Benchmark for LiNbO3-type ZnPbO3

Lattice constant a: calculated: DFT (PBEsol) 5.433 Å; hybrid DFT (HSE06) 5.411 Å; DFT (r2SCAN) 5.429 Å | expt.: 5.416 Å (powder, synchrotron X-ray diffraction)
Lattice constant c: calculated: hybrid DFT (HSE06) 14.38 Å; DFT (r2SCAN) 14.35 Å; DFT (PBEsol) 14.33 Å | expt.: 14.332 Å (powder, synchrotron X-ray diffraction)